[WC] KNa3Pt2H4 [P-4m2] (remark: without LO-TO splitting): highest zone-center phonon = 2020 cm⁻¹
[PET-MAD-S 1.6 (machine-learned potential)] Al5N4Sb [R3m, #160] (remark: without LO-TO splitting): highest zone-center phonon = 824 cm⁻¹
[r2SCAN] 33R-silicon carbide, +0.5% (11-20) biaxial strain (remark: without LO-TO splitting): highest zone-center phonon = 956 cm⁻¹; vs lab value: unstrained SiC (3C (zinc blende), F-43m): highest zone-centre phonon 797.5 cm⁻¹ (292 K, FTIR reflectance)
[MACE-MPA-0 (machine-learned potential)] Hf3TiP4 [P3m1, #156], under 2.5 GPa pressure (remark: without LO-TO splitting): highest zone-center phonon = 360 cm⁻¹
[WC] ScTe [P63/mmc], +1.6% biaxial strain in the (0001) plane (remark: without LO-TO splitting): highest zone-center phonon = 227 cm⁻¹
[LDA] phosphorus [R-3m, #166] (remark: without LO-TO splitting): highest zone-center phonon = 583 cm⁻¹; vs lab value: P (orthorhombic A17 black phosphorus, Cmce): highest zone-centre phonon 467 cm⁻¹ (Raman)
[PET-MAD-S 1.6 (machine-learned potential)] Ag7P [Fm-3m, #225] (remark: without LO-TO splitting): highest zone-center phonon = 176 cm⁻¹
[MACE-MPA-0+D3(BJ) (machine-learned potential)] H2HgNCl [Pmma, #51] (remark: without LO-TO splitting): highest zone-center phonon = 3231 cm⁻¹
[HSE06] L10 NiFe [P4/mmm], -1.5% uniaxial strain along [100] (remark: without LO-TO splitting): highest zone-center phonon = 261 cm⁻¹
[PBEsol] SbAlF6 [R-3], on the lattice of IrAlF6 (remark: without LO-TO splitting): highest zone-center phonon = 597 cm⁻¹
[PBEsol] LiInSSe [I2_12_12_1, #24], -3% axial strain in the [100] direction (remark: without LO-TO splitting): highest zone-center phonon = 375 cm⁻¹
[r2SCAN] Ba6SrCa2Zn3 [Cmm2, #35], +1.5% (001) biaxial strain (remark: without LO-TO splitting): highest zone-center phonon = 137 cm⁻¹
[HSE06] Rb2SeBr4 [I4/mmm, #139] (remark: without LO-TO splitting): highest zone-center phonon = 165 cm⁻¹
[PBEsol] Al3NP2 [P63mc] (remark: without LO-TO splitting): highest zone-center phonon = 707 cm⁻¹
[MACE-MPA-0 (machine-learned potential)] silver aluminum telluride [R-3m, #166] (remark: without LO-TO splitting): highest zone-center phonon = 209 cm⁻¹
[HSE06] SrMgPdGe2 [I-4m2, #119], sheared by +3% between the [100] and [001] axes (remark: without LO-TO splitting): highest zone-center phonon = 282 cm⁻¹
[PBEsol] Au2AlGaS4 [I-4, #82] (remark: without LO-TO splitting): highest zone-center phonon = 420 cm⁻¹
[r2SCAN] V5Pt [Cmmm], on the lattice of Ta5Pt (remark: doubtful; without LO-TO splitting): highest zone-center phonon = 392 cm⁻¹
[HSE06] CsNbO3 [R3m] (remark: without LO-TO splitting): highest zone-center phonon = 723 cm⁻¹
[PET-MAD-S 1.6 (machine-learned potential)] GaInF4 [C2/c, #15] (remark: without LO-TO splitting): highest zone-center phonon = 593 cm⁻¹
[LDA] Cd2Sn2As2BiSb [C2, #5], +2.4% axial strain in the [100] direction (remark: without LO-TO splitting): highest zone-center phonon = 204 cm⁻¹
[PET-OMat-S (machine-learned potential)] aluminum arsenate [F-43m, #216] (remark: without LO-TO splitting): highest zone-center phonon = 1072 cm⁻¹
[PET-OMat-S (machine-learned potential)] MoGaB4 [Immm, #71] (remark: without LO-TO splitting): highest zone-center phonon = 943 cm⁻¹
[PET-MAD-S 1.6 (machine-learned potential)] TiPt4Al [Cmmm, #65] (remark: without LO-TO splitting): highest zone-center phonon = 362 cm⁻¹